Computed values

Be6SiCl4F12 (I-43m), (411) surface by r2SCAN meta-GGA => surface energy per unit area 0.63 J m-2
copper gallium aluminum oxide Cu3GaAl10O18 (P1) by r2SCAN meta-GGA (remark: or more) => m_h* along the heaviest direction 50 m₀
calcium hafnium oxide Ca2HfO4 (Pmc21), compare: mixture by GGA-PBEsol => V_PBEsol 13.62 Å^3/atom, PBEsol formation enthalpy ΔH_f at 0 K -3.271 eV/atom
1T-vanadium(IV) selenide, (0001) surface by r2SCAN+rVV10 => surface energy per unit area 0.20 J m-2
B9C2N9 (Cm) by the study of doping limits (r2SCAN+rVV10, against HSE06's band edges) => lowest Fermi level attainable by p-type doping, referenced to the VBM -1.08 eV, n-type dopability limit below the conduction-band minimum (CBM) -0.46 eV, higher of the two doping limits, each measured into the gap from its band edge -0.46 eV
CuSc2Hf2N5 (R-3m), (0001) surface by r2SCAN meta-GGA => ionization potential (IP) 4.62 eV
sodium niobium oxide NaNbO2 (P63/mmc) by r2SCAN meta-GGA => average volume per atom 10.9 Å^3/atom [lab value: volume 11.01 Å³/atom (diffraction)]
zinc sulfide Zn19S18 (P3m1), (0001) surface by r2SCAN meta-GGA => surface energy per unit area 0.63 J m-2
intermetallic Au2In2Sn (P63/mmc) by r2SCAN meta-GGA => average energy of a set of vacancies 0.69 eV
As8 Hf4 O27 (P21) by derived from HSE06, and from the study of self-trapping (r2SCAN, with the carrier's self-interaction removed), with any spin-orbit correction => calculated band gap (including any spin-orbit correction) minus the self-trapped electron level depth 1.52 eV
Ac2Au (Pnma) by r2SCAN meta-GGA => E_form -0.58 eV/atom
In(SeO4)(OH) (P21/c) by HSE06+D3 => calculated minimum direct energy gap 4.89 eV, calculated electronic band gap E_g with SOC included 4.89 eV, ρ_calc 4.37 g/cm3, formation energy ΔE_cp relative to the most competing phases 6 meV atom⁻¹
FeN (F-43m), (110) surface by r2SCAN meta-GGA => ionization potential (IP) 4.37 eV
B2SO6 (Cc), (010) surface by r2SCAN+rVV10 => surface energy per unit area 0.39 J m-2
Ge5 Sc6 Se18 (P-3m1) by r2SCAN+rVV10 (remark: the magnetic order is undecided) => maximum local magnetic moment 0.06 Bohr magnetons, μ_0M 0.02 T, absolute value of the spin polarization at E_F 23 %, E(lowest non-FM order) − E(FM) 1 meV per magnetic atom
vanadium zinc silicide V4ZnSi7 (C2/c), (130) surface by r2SCAN meta-GGA => surface energy per unit area 2.03 J m-2